Relaxed structures from a DFT study of interstitial Pt in Nb2O5 (C2/c)

They can include metastable forms and reference structures, such as a clean host or a free molecule. Learned potentials proposed many of the starting structures, and made any amorphous part.

A periodic cell (Nb20O50Pt, charge +4), relaxed in r2SCAN with forces of up to 0.22 eV/Å left:
71
Lattice="6.3972 -7.3394 0.0298 -7.8231 -2.4465 5.3619 -4.9713 -7.3394 -5.4214" pbc="T T T"
Nb -0.733 -13.574 -4.105
O -5.345 -6.896 -4.092
Nb -3.552 -6.176 -4.058
Nb -3.57 -11.109 -4.032
O -1.724 -15.083 -3.414
O -1.72 -10.192 -3.372
O 2.144 -11.972 -2.862
O -4.244 -9.547 -2.865
O -7.024 -10.156 -2.508
O -0.73 -7.668 -2.451
O -0.652 -12.586 -2.43
O -3.195 -11.875 -2.007
O 3.172 -9.426 -1.986
O -3.249 -6.994 -1.997
Nb -7.917 -8.802 -1.46
O -6.073 -7.779 -1.451
Nb -4.252 -13.407 -1.378
Nb 2.176 -10.948 -1.354
Nb -1.462 -10.778 -1.431
Nb -4.253 -8.543 -1.356
O 0.316 -5.337 -1.384
O -6.013 -12.685 -1.332
O 0.351 -10.256 -1.329
Nb -1.449 -6.145 -1.3
Nb 2.068 -6.079 -1.304
O -2.27 -14.291 -0.741
O -8.856 -11.873 -0.709
O -2.447 -9.374 -0.652
Pt -6.825 -6.103 -0.671
O -2.509 -4.569 -0.659
O 3.934 -6.953 -0.643
O -4.807 -14.958 -0.189
O -4.982 -10.053 -0.201
O 1.391 -7.632 -0.197
O -5.042 -5.277 -0.25
O 1.401 -2.757 -0.144
O -1.393 -11.922 0.181
O -7.812 -9.499 0.209
O -1.449 -2.144 0.216
O -7.816 -14.376 0.255
O -1.443 -7.062 0.265
O -3.911 -12.583 0.725
O -10.345 -10.17 0.689
O -3.969 -7.721 0.723
O 2.445 -5.276 0.723
O -3.98 -2.843 0.692
O -6.772 -6.782 1.219
O -6.761 -11.783 1.333
Nb -8.539 -11.034 1.332
Nb 1.391 -8.623 1.338
O -0.373 -4.497 1.324
Nb -2.105 -3.684 1.253
Nb -5.012 -11.001 1.358
O -0.379 -9.347 1.379
Nb -2.138 -8.593 1.441
Nb -4.806 -6.167 1.512
Nb -8.715 -6.123 1.484
O -3.155 -10.168 2.042
O -9.569 -7.726 2.039
O -3.168 -5.247 2.006
O -5.69 -9.493 2.5
O 0.739 -7.076 2.531
O -5.731 -4.619 2.51
O -2.154 -7.609 2.969
O -8.499 -5.201 3.002
O -4.681 -6.971 3.406
O -4.686 -2.114 3.391
Nb -2.852 -10.907 4.051
O -1.082 -10.201 4.093
Nb -2.82 -6.071 4.142
Nb -5.746 -3.716 4.081

A periodic cell (Nb20O50Pt, charge +2), relaxed in r2SCAN with forces of up to 0.18 eV/Å left:
71
Lattice="6.3972 -7.3394 0.0298 -7.8231 -2.4465 5.3619 -4.9713 -7.3394 -5.4214" pbc="T T T"
Nb -3.517 -10.999 -4.083
Nb -0.772 -13.539 -4.014
O -5.341 -6.88 -4.049
Nb -3.554 -6.248 -3.958
O -1.756 -15.053 -3.371
O -1.721 -10.129 -3.361
O -4.283 -9.519 -2.909
O 2.144 -12.068 -2.665
O -0.728 -12.51 -2.505
O -7.109 -10.014 -2.518
O -0.698 -7.603 -2.498
O -3.262 -11.879 -2.064
O -6.09 -12.492 -2.03
O 3.125 -9.43 -1.962
O -3.21 -7.03 -2.015
Nb -4.349 -13.347 -1.509
Nb -4.282 -8.548 -1.356
Nb -1.426 -10.96 -1.342
O 0.354 -10.267 -1.252
Nb -7.863 -8.487 -1.345
O -6.052 -7.797 -1.34
Nb -1.421 -6.05 -1.318
Nb 2.159 -6.034 -1.262
O 0.372 -5.362 -1.333
Nb 2.165 -10.948 -1.187
O -8.798 -11.847 -0.772
O -2.527 -14.297 -0.715
O -2.467 -9.434 -0.692
O 3.962 -6.984 -0.659
O -2.448 -4.56 -0.622
O -5.046 -15.019 -0.258
O -4.999 -10.105 -0.215
O 1.459 -7.656 -0.17
O -5.043 -5.216 -0.186
O 1.508 -2.714 -0.214
O -7.826 -14.339 0.202
O -1.597 -11.962 0.19
O -7.84 -9.486 0.194
O -1.414 -7.067 0.206
O -1.45 -2.199 0.248
Pt -6.059 -13.519 0.599
O -4.19 -12.665 0.693
O -10.373 -10.167 0.663
O -3.96 -7.738 0.685
O 2.48 -5.26 0.702
O -3.914 -2.872 0.752
O -0.271 -4.405 1.135
Nb -8.592 -10.995 1.329
Nb -2.111 -8.582 1.338
O -6.825 -6.927 1.348
Nb -8.568 -6.19 1.3
Nb -5.019 -6.206 1.318
O -6.786 -11.826 1.377
Nb -4.93 -10.841 1.442
O -0.365 -9.37 1.363
Nb 1.428 -8.65 1.358
Nb -2.067 -3.783 1.47
O -3.171 -10.164 1.998
O -9.614 -7.714 1.984
O -3.252 -5.291 1.974
O -5.77 -9.464 2.497
O 0.7 -7.091 2.467
O -5.737 -4.642 2.461
O -8.609 -5.187 2.833
O -2.133 -7.649 2.907
O -4.643 -6.983 3.406
O -4.665 -2.078 3.385
Nb -2.829 -5.996 3.926
Nb -5.696 -3.637 3.968
Nb -2.855 -11.027 4.105
O -1.085 -10.279 4.064

A periodic cell (Nb20O50Pt, charge +3, atomic moments summing to 0.9 μB), relaxed in r2SCAN with forces of up to 0.19 eV/Å left:
71
Lattice="6.3972 -7.3394 0.0298 -7.8231 -2.4465 5.3619 -4.9713 -7.3394 -5.4214" pbc="T T T"
Nb -0.738 -13.554 -4.12
Nb -3.565 -11.096 -4.05
O -5.34 -6.894 -4.102
Nb -3.56 -6.181 -4.054
O -1.732 -15.07 -3.404
O -1.749 -10.156 -3.365
O 2.141 -11.965 -2.862
O -4.266 -9.543 -2.881
O -0.697 -12.497 -2.557
O -7.039 -10.137 -2.521
O -0.718 -7.644 -2.467
O -3.2 -11.873 -1.998
O 3.163 -9.411 -1.982
O -3.25 -6.996 -2.005
Nb -7.897 -8.762 -1.458
Nb -4.258 -13.405 -1.368
O -6.014 -12.677 -1.352
Nb 2.183 -10.94 -1.354
Nb -1.447 -10.843 -1.411
Nb -4.225 -8.563 -1.363
O -6.041 -7.784 -1.438
O 0.354 -10.26 -1.334
Nb -1.442 -6.138 -1.3
Nb 2.085 -6.076 -1.326
O 0.317 -5.345 -1.314
O -2.26 -14.277 -0.724
O -8.861 -11.864 -0.705
O -2.439 -9.395 -0.669
O 3.921 -6.951 -0.666
Pt -6.777 -6.093 -0.658
O -2.489 -4.553 -0.671
O -4.815 -14.955 -0.185
O -4.976 -10.064 -0.205
O 1.402 -7.632 -0.198
O -4.983 -5.256 -0.244
O 1.402 -2.75 -0.158
O -7.811 -14.383 0.196
O -1.368 -11.911 0.233
O -7.814 -9.5 0.193
O -1.464 -2.157 0.224
O -1.458 -7.07 0.255
O -3.908 -12.589 0.718
O -10.342 -10.161 0.684
O -3.98 -7.725 0.733
O 2.435 -5.267 0.707
O -3.978 -2.84 0.692
O -6.757 -11.779 1.331
Nb -8.541 -11.042 1.335
Nb 1.408 -8.612 1.339
O -0.375 -4.48 1.344
Nb -2.144 -3.755 1.293
Nb -4.992 -11.019 1.35
O -0.367 -9.338 1.382
Nb -2.137 -8.609 1.437
O -6.795 -6.896 1.487
Nb -8.679 -6.154 1.476
Nb -4.928 -6.219 1.472
O -3.163 -10.164 2.034
O -9.58 -7.723 2.045
O -3.189 -5.262 2.009
O -5.7 -9.499 2.49
O 0.738 -7.072 2.539
O -5.717 -4.609 2.498
O -2.133 -7.612 2.952
O -8.542 -5.184 2.979
O -4.661 -6.971 3.407
O -4.676 -2.102 3.394
Nb -2.853 -10.934 4.087
O -1.076 -10.215 4.092
Nb -2.833 -6.06 4.098
Nb -5.729 -3.693 4.065

A periodic cell (Nb20O50Pt, charge +5, atomic moments summing to 0.9 μB), relaxed in r2SCAN with forces of up to 0.31 eV/Å left:
71
Lattice="6.3972 -7.3394 0.0298 -7.8231 -2.4465 5.3619 -4.9713 -7.3394 -5.4214" pbc="T T T"
Nb -3.52 -10.965 -4.107
O -5.331 -6.853 -4.128
Nb -0.782 -13.531 -4.011
Nb -3.512 -6.42 -3.898
O -1.763 -15.049 -3.382
O -1.722 -10.136 -3.407
O -4.242 -9.436 -2.968
O 2.051 -11.902 -2.949
O -0.729 -12.498 -2.513
O -7.115 -10.078 -2.548
O -0.747 -7.584 -2.533
O -3.237 -11.843 -2.093
O 3.138 -9.376 -1.969
O -3.276 -6.946 -1.998
Nb -4.101 -13.432 -1.54
Nb -7.805 -8.572 -1.399
O -6.052 -7.795 -1.375
Nb -1.404 -6.005 -1.366
O -6.057 -12.825 -1.259
Nb -1.429 -10.945 -1.342
Nb 2.146 -10.892 -1.277
O 0.361 -10.228 -1.312
Nb -4.288 -8.59 -1.346
O 0.363 -5.281 -1.303
Nb 2.092 -6.101 -1.229
O -2.541 -14.34 -0.733
O -8.818 -11.888 -0.746
O -2.462 -9.401 -0.717
O 3.975 -6.93 -0.686
O -2.451 -4.501 -0.717
O -5.007 -10.107 -0.259
O -5.004 -5.201 -0.318
O 1.433 -2.734 -0.264
O 1.442 -7.635 -0.191
O -5.028 -14.986 -0.149
O -7.736 -14.282 0.22
O -1.63 -11.965 0.169
O -7.824 -9.536 0.154
O -1.409 -7.009 0.184
O -1.388 -2.121 0.209
Pt -6.016 -13.52 0.616
O -10.348 -10.218 0.599
O -3.947 -2.838 0.646
O -4.196 -12.642 0.736
O -3.96 -7.707 0.677
O 2.517 -5.21 0.668
Nb -5.074 -6.181 1.202
Nb -8.529 -11.031 1.318
O -0.366 -9.378 1.305
Nb -2.083 -8.488 1.297
O -6.837 -6.905 1.258
Nb -8.597 -6.165 1.33
Nb -2.043 -3.646 1.283
O -6.709 -11.838 1.407
Nb -4.884 -10.751 1.448
Nb 1.401 -8.679 1.356
O -0.316 -4.437 1.399
O -3.125 -5.261 1.927
O -3.143 -10.123 1.984
O -9.629 -7.715 1.974
O 0.659 -7.051 2.386
O -5.65 -4.648 2.407
O -5.811 -9.419 2.46
O -8.585 -5.157 2.842
O -2.106 -7.66 2.921
O -4.672 -2.085 3.329
O -4.673 -6.994 3.351
Nb -3.045 -6.01 3.712
Nb -5.691 -3.651 3.937
Nb -2.817 -10.922 4.045
O -1.044 -10.226 4.011

A periodic cell (Nb20O50Pt, charge +6, atomic moments summing to 1.8 μB), relaxed in r2SCAN with forces of up to 0.25 eV/Å left:
71
Lattice="6.3972 -7.3394 0.0298 -7.8231 -2.4465 5.3619 -4.9713 -7.3394 -5.4214" pbc="T T T"
Nb -3.51 -10.952 -4.113
O -5.333 -6.851 -4.143
Nb -0.794 -13.546 -4.018
Nb -3.504 -6.478 -3.898
O -1.768 -15.044 -3.369
O -1.717 -10.137 -3.405
O 2.056 -11.896 -2.977
O -4.235 -9.423 -2.983
O -0.769 -7.555 -2.558
O -0.704 -12.492 -2.529
O -7.107 -10.078 -2.544
O -3.227 -11.851 -2.095
O 3.14 -9.39 -1.985
O -3.29 -6.946 -1.994
Nb -4.102 -13.436 -1.544
Nb -7.802 -8.579 -1.398
O -6.052 -7.795 -1.373
Nb -1.414 -6.006 -1.357
Nb -1.441 -10.951 -1.349
O 0.37 -10.236 -1.335
Nb -4.296 -8.602 -1.345
O 0.354 -5.281 -1.301
O -6.05 -12.833 -1.214
Nb 2.149 -10.841 -1.181
Nb 2.082 -6.095 -1.218
O -8.806 -11.89 -0.752
O -2.556 -14.344 -0.726
O -2.454 -9.406 -0.723
O 3.977 -6.932 -0.69
O -2.458 -4.497 -0.707
O -5.003 -10.122 -0.269
O -5.011 -5.206 -0.338
O 1.437 -2.744 -0.281
O 1.446 -7.638 -0.188
O -5.028 -14.989 -0.124
O -7.718 -14.244 0.241
O -1.644 -11.972 0.165
O -7.819 -9.539 0.156
O -1.412 -7.01 0.19
O -1.384 -2.124 0.204
O -10.341 -10.241 0.573
Pt -6.009 -13.528 0.652
O -4.233 -12.643 0.748
O -3.96 -7.714 0.675
O 2.528 -5.207 0.663
O -3.948 -2.829 0.663
Nb -5.077 -6.189 1.186
Nb -8.52 -11.034 1.312
O -0.368 -9.387 1.297
Nb -2.086 -8.489 1.3
O -6.84 -6.926 1.26
Nb -8.579 -6.162 1.325
Nb -2.011 -3.644 1.288
O -6.706 -11.838 1.424
Nb 1.378 -8.66 1.377
O -0.299 -4.445 1.414
Nb -4.896 -10.721 1.458
O -3.114 -5.26 1.915
O -3.146 -10.121 1.987
O -9.692 -7.681 1.982
O 0.636 -7.042 2.377
O -5.639 -4.655 2.386
O -5.828 -9.404 2.459
O -8.58 -5.149 2.83
O -2.097 -7.664 2.928
O -4.669 -6.993 3.347
O -4.672 -2.083 3.324
Nb -3.049 -6.009 3.684
Nb -5.682 -3.666 3.922
Nb -2.799 -10.915 4.04
O -1.031 -10.227 4.006

A periodic cell (Nb20O50Pt, charge +3, atomic moments summing to 0.9 μB), relaxed in r2SCAN with forces of up to 0.24 eV/Å left:
71
Lattice="6.3972 -7.3394 0.0298 -7.8231 -2.4465 5.3619 -4.9713 -7.3394 -5.4214" pbc="T T T"
Nb -3.436 -10.97 -4.078
O -5.346 -6.903 -4.079
Nb -3.578 -6.154 -4.095
Nb -0.734 -13.548 -4.029
O -1.739 -15.072 -3.386
O -1.716 -10.143 -3.383
O 2.127 -11.956 -2.904
O -4.278 -9.521 -2.907
O -0.721 -12.532 -2.489
O -7.095 -10.083 -2.513
O -0.699 -7.632 -2.465
O -3.245 -11.857 -2
O 3.17 -9.422 -1.992
O -3.228 -6.985 -2.025
O -6.069 -12.729 -1.494
Nb -1.459 -6.02 -1.464
Nb -1.367 -11.012 -1.366
Nb 2.145 -10.976 -1.376
Nb -7.824 -8.53 -1.364
Nb -4.283 -8.513 -1.388
O -6.053 -7.782 -1.39
O 0.332 -5.338 -1.373
O 0.369 -10.218 -1.334
Nb 2.097 -6.103 -1.316
Nb -4.154 -13.378 -1.248
O -2.443 -14.305 -0.686
O -8.87 -11.857 -0.704
O -2.416 -9.398 -0.711
O 3.947 -6.964 -0.659
O -2.445 -4.519 -0.715
O -5.004 -14.953 -0.231
O -4.944 -10.055 -0.183
O 1.417 -7.612 -0.159
O -4.987 -5.177 -0.248
O 1.44 -2.701 -0.204
O -7.823 -14.386 0.229
O -1.435 -11.923 0.216
O -7.804 -9.485 0.186
O -1.364 -6.967 0.229
O -1.387 -2.122 0.235
O -10.337 -10.135 0.643
O -3.964 -12.596 0.681
O -3.92 -7.692 0.659
O 2.45 -5.248 0.71
O -3.941 -2.813 0.662
Nb -2.212 -8.781 1.215
O -0.305 -4.406 1.239
O -6.788 -11.802 1.251
Nb -5.046 -11.056 1.341
Nb -8.557 -10.992 1.324
O -0.375 -9.317 1.345
O -6.762 -6.892 1.327
Nb -4.985 -6.154 1.28
Nb -2.179 -3.589 1.314
Nb 1.426 -8.632 1.363
Nb -8.513 -6.123 1.353
O -3.17 -10.169 2.028
O -9.57 -7.686 1.963
Pt -1.096 -6.077 1.997
O -3.236 -5.212 1.991
O -5.699 -9.527 2.503
O 0.79 -7.068 2.544
O -5.681 -4.615 2.476
O -2.101 -7.607 2.799
O -8.522 -5.162 2.889
O -4.656 -6.994 3.388
O -4.645 -2.078 3.364
O -1.087 -10.21 4.031
Nb -5.712 -3.599 3.988
Nb -2.859 -10.951 4.061
Nb -3.029 -6.111 4.136

A periodic cell (Nb20O50Pt, charge +2), relaxed in r2SCAN with forces of up to 0.16 eV/Å left:
71
Lattice="6.3972 -7.3394 0.0298 -7.8231 -2.4465 5.3619 -4.9713 -7.3394 -5.4214" pbc="T T T"
Nb -3.42 -10.967 -4.071
O -5.335 -6.89 -4.073
Nb -3.565 -6.149 -4.088
Nb -0.727 -13.541 -4.05
O -1.677 -15.099 -3.411
O -1.699 -10.135 -3.378
O 2.125 -11.952 -2.904
O -4.247 -9.513 -2.891
O -0.713 -12.519 -2.509
O -7.064 -10.116 -2.509
O -0.693 -7.624 -2.475
O -3.227 -11.866 -2.006
O 3.154 -9.421 -1.998
O -3.22 -6.979 -2.018
O -6.036 -12.687 -1.494
Nb -1.444 -6.024 -1.452
Nb -1.375 -11.012 -1.365
Nb 2.137 -10.974 -1.371
Nb -7.818 -8.541 -1.383
Nb -4.274 -8.503 -1.374
O -6.048 -7.79 -1.386
O 0.34 -5.334 -1.373
Nb -4.154 -13.409 -1.285
O 0.362 -10.214 -1.341
Nb 2.109 -6.11 -1.325
O -2.412 -14.318 -0.663
O -8.889 -11.862 -0.702
O -2.4 -9.382 -0.702
O 3.938 -6.97 -0.658
O -2.463 -4.536 -0.717
O -5.029 -5.183 -0.27
O -5.002 -14.947 -0.225
O -4.927 -10.052 -0.181
O 1.421 -7.613 -0.154
O 1.439 -2.692 -0.189
O -7.833 -14.393 0.157
O -1.433 -11.923 0.214
O -7.793 -9.496 0.17
O -1.33 -6.93 0.245
O -1.427 -2.156 0.238
O -3.95 -2.834 0.648
O -3.959 -12.601 0.672
O -10.332 -10.127 0.656
O -3.917 -7.671 0.654
O 2.448 -5.252 0.715
O -6.78 -11.8 1.243
Nb -2.211 -8.755 1.231
O -0.286 -4.349 1.212
Nb -5.028 -11.072 1.333
Nb -8.55 -10.991 1.313
O -0.379 -9.305 1.345
Nb -8.508 -6.134 1.349
Nb -4.996 -6.123 1.285
Nb -2.209 -3.68 1.348
Nb 1.438 -8.648 1.359
O -6.78 -6.91 1.35
O -3.167 -10.149 2.032
O -9.57 -7.687 1.967
Pt -1.027 -5.997 1.988
O -3.482 -5.113 2.053
O -5.701 -9.537 2.497
O -5.879 -4.623 2.487
O 0.918 -7.198 2.632
O -2.072 -7.537 2.764
O -8.56 -5.162 2.889
O -4.607 -2.146 3.35
O -4.661 -7.009 3.388
Nb -5.741 -3.611 3.976
Nb -2.865 -10.982 4.087
O -1.108 -10.195 4.07
Nb -3.012 -6.076 4.075

A periodic cell (Nb20O50Pt, charge +2), relaxed in r2SCAN with forces of up to 0.15 eV/Å left:
71
Lattice="6.3972 -7.3394 0.0298 -7.8231 -2.4465 5.3619 -4.9713 -7.3394 -5.4214" pbc="T T T"
Nb -3.547 -11.073 -4.059
O -5.333 -6.937 -4.121
Nb -0.706 -13.468 -4.02
Nb -3.582 -6.208 -4.035
O -1.725 -10.16 -3.367
O -1.678 -15.054 -3.347
O -4.252 -9.535 -2.906
O 2.141 -12.012 -2.836
O -7.085 -10.1 -2.51
O -0.671 -12.543 -2.447
O -0.713 -7.634 -2.447
O -3.2 -11.899 -1.995
O -3.222 -7.003 -2.003
O 3.187 -9.484 -1.944
O -6.027 -12.708 -1.357
Nb -1.414 -10.94 -1.427
Nb -7.748 -8.592 -1.369
Nb -4.237 -8.556 -1.375
Nb 2.105 -6.089 -1.356
Nb -4.251 -13.42 -1.349
Nb 2.135 -11.033 -1.298
O 0.364 -10.249 -1.342
O -6.013 -7.794 -1.343
Nb -1.414 -6.118 -1.28
O 0.342 -5.329 -1.292
O -2.381 -14.304 -0.677
O -8.789 -11.902 -0.662
O -2.443 -9.457 -0.689
O -2.437 -4.551 -0.661
O 3.93 -6.999 -0.612
O -4.908 -14.97 -0.153
O -5.009 -10.102 -0.239
O 1.465 -7.612 -0.157
O 1.413 -2.741 -0.163
O -4.955 -5.186 -0.149
O -7.768 -14.42 0.197
O -7.81 -9.506 0.21
O -1.406 -2.191 0.217
O -1.313 -11.855 0.267
O -1.405 -7.077 0.262
O -3.896 -12.591 0.681
O -10.334 -10.181 0.668
O -3.928 -7.752 0.674
O 2.488 -5.261 0.743
O -3.923 -2.831 0.715
O -0.265 -9.27 1.233
Nb -8.59 -6.336 1.226
Nb -4.974 -11.043 1.314
O -6.755 -6.889 1.337
O -6.756 -11.833 1.382
Nb -8.483 -11.056 1.375
Nb -2.187 -8.602 1.373
Nb 1.571 -8.552 1.38
Nb -4.941 -6.231 1.359
O -0.342 -4.479 1.377
Nb -2.131 -3.786 1.372
Pt -1.006 -10.919 2.009
O -9.544 -7.729 2.031
O -3.084 -5.339 2.011
O -3.459 -10.032 2.082
O -5.858 -9.545 2.516
O 0.742 -7.097 2.559
O -5.465 -4.786 2.637
O -8.448 -5.119 2.758
O -2.067 -7.696 2.938
O -4.584 -7.071 3.375
O -4.63 -2.112 3.409
O -1.042 -10.274 3.951
Nb -2.986 -10.999 4.107
Nb -2.822 -6.129 4.065
Nb -5.555 -3.657 4.138

A periodic cell (Nb48O120Pt, charge +4), relaxed in r2SCAN:
169
Lattice="-12.7944 0 -0.0595 -3.5454 7.3394 -10.813 -3.5454 -7.3394 -10.813" pbc="T T T"
O -17.42 -0.377 -20.974
O -7.422 0.462 -20.31
O -10.247 -0.357 -19.641
O -12.771 0.289 -19.15
O -15.624 -0.299 -18.754
O -11.75 -2.072 -18.259
O -18.135 0.382 -18.308
O -14.544 1.998 -17.651
Nb -9.942 -1.186 -17.578
Nb -6.376 -1.166 -17.586
O -8.163 -0.446 -17.594
Nb -16.321 1.234 -17.59
Nb -12.789 1.213 -17.585
O -17.378 -2.062 -16.958
O -17.349 2.806 -16.972
O -10.958 0.374 -16.938
O -7.092 2.174 -16.46
O -7.097 -2.712 -16.418
O -13.504 -0.282 -16.441
O -9.951 -2.152 -16.025
O -16.313 0.282 -16.045
O -9.889 2.756 -16.035
O -12.471 -2.804 -15.557
O -12.443 2.088 -15.574
O -6.059 -0.343 -15.536
Nb -10.667 -3.782 -15.003
O -8.889 -4.434 -14.895
Nb -7.087 -3.687 -14.885
O -15.29 -2.004 -14.912
Nb -17.087 -1.254 -14.904
Nb -13.528 -1.297 -14.909
O -8.868 0.463 -14.9
Nb -10.626 1.233 -14.929
Nb -7.088 1.213 -14.914
O -15.257 2.894 -14.935
Nb -17.03 3.632 -14.94
Nb -13.474 3.631 -14.936
O -11.668 4.522 -14.263
O -5.301 -2.806 -14.201
O -11.645 -0.387 -14.247
O -5.281 2.09 -14.221
O -14.168 -4.611 -13.761
O -14.203 5.165 -13.762
O -7.816 -2.163 -13.715
O -14.164 0.275 -13.728
O -7.803 2.738 -13.745
O -17.051 -5.173 -13.355
O -17.06 -0.274 -13.37
O -10.662 2.146 -13.354
O -17.036 4.608 -13.39
O -10.598 -2.785 -13.317
O -13.145 -2.07 -12.874
O -6.783 0.379 -12.856
O -13.173 2.817 -12.867
O -6.783 -4.537 -12.827
O -6.775 5.26 -12.849
O -9.583 -5.358 -12.271
Nb -11.409 -0.963 -12.335
O -15.999 2.043 -12.251
Nb -7.728 -6.138 -12.201
Nb -14.207 -3.608 -12.246
Nb -4.983 -3.645 -12.161
O -15.973 -2.909 -12.238
Nb -7.759 -1.145 -12.202
O -9.588 -0.461 -12.188
Nb -14.232 1.314 -12.226
Nb -4.981 1.317 -12.208
Nb -11.373 3.712 -12.184
Nb -7.808 3.714 -12.202
O -9.59 4.435 -12.202
Nb -14.249 6.071 -12.188
Nb -4.966 6.121 -12.181
O -12.187 -4.503 -11.625
Pt -10.345 -3.658 -11.539
O -6.036 -2.092 -11.51
O -12.38 0.416 -11.527
O -6 2.821 -11.529
O -12.39 5.256 -11.546
O -14.73 -5.154 -11.053
O -8.569 -2.815 -11.085
O -14.897 -0.251 -11.057
O -14.928 4.587 -11.051
O -8.514 2.162 -11.044
O -8.537 7.07 -11.033
O -11.321 -2.139 -10.725
O -4.969 0.312 -10.65
O -11.356 -7.082 -10.646
O -4.973 -4.61 -10.621
O -11.368 2.747 -10.637
O -4.964 5.173 -10.631
O -13.846 -2.782 -10.158
O -7.508 -0.387 -10.154
O -13.894 2.084 -10.16
O -7.49 -5.257 -10.12
O -7.489 4.536 -10.149
O -10.3 -4.327 -9.64
Nb -14.893 -6.183 -9.525
Nb -5.672 -6.18 -9.464
O -3.883 -1.973 -9.489
Nb -14.918 -1.177 -9.491
Nb -5.637 -1.18 -9.528
O -10.307 0.473 -9.492
Nb -8.521 1.186 -9.506
O -3.913 2.895 -9.46
Nb -14.934 3.604 -9.483
Nb -5.705 3.637 -9.463
O -10.293 5.343 -9.486
Nb -12.091 6.038 -9.467
Nb -8.516 6.071 -9.499
Nb -12.242 -3.644 -9.382
Nb -12.078 1.231 -9.449
Nb -8.348 -3.721 -9.319
O -13.071 -5.255 -8.816
O -6.687 -2.797 -8.848
O -13.082 -0.353 -8.838
O -6.716 2.081 -8.831
O -13.11 4.516 -8.835
O -9.24 -2.148 -8.35
O -2.792 -4.598 -8.338
O -2.83 0.306 -8.292
O -9.234 2.739 -8.347
O -2.834 5.182 -8.302
O -5.683 -5.163 -7.935
O -12.036 -2.728 -7.866
O -5.663 -0.278 -7.946
O -12.071 2.178 -7.906
O -5.691 4.611 -7.923
O -8.213 -4.521 -7.462
O -14.563 -2.072 -7.48
O -8.2 0.363 -7.457
O -14.609 2.825 -7.462
Nb -6.315 -3.622 -6.774
Nb -2.776 -3.636 -6.79
O -4.573 -2.88 -6.783
Nb -9.248 -1.164 -6.808
Nb -12.814 -1.117 -6.762
O -11.013 -0.424 -6.801
Nb -6.41 1.244 -6.799
O -4.631 2.006 -6.77
Nb -12.81 3.735 -6.769
Nb -9.253 3.734 -6.824
O -11.025 4.467 -6.799
Nb -2.857 1.3 -6.733
O -7.399 -2.094 -6.151
O -13.827 0.401 -6.136
O -7.425 2.819 -6.124
O -9.929 -2.72 -5.653
O -9.95 2.175 -5.666
O -3.535 -0.277 -5.615
O -6.394 0.273 -5.26
O -12.792 -2.137 -5.249
O -12.807 2.757 -5.232
O -8.907 -0.362 -4.759
O -2.501 -2.814 -4.737
O -2.531 2.095 -4.718
Nb -7.084 -1.34 -4.173
O -5.311 -2.015 -4.116
Nb -3.506 -1.28 -4.092
O -11.735 0.466 -4.119
Nb -13.511 1.199 -4.091
Nb -9.947 1.181 -4.147
O -8.115 2.054 -3.475
O -1.744 -0.356 -3.405
O -4.261 0.269 -2.931
O -7.013 -0.362 -2.563
O -9.643 0.339 -2.058
Nb -7.877 0.976 -1.485
O -12.439 -0.45 -1.411
O -2.444 0.368 -0.703
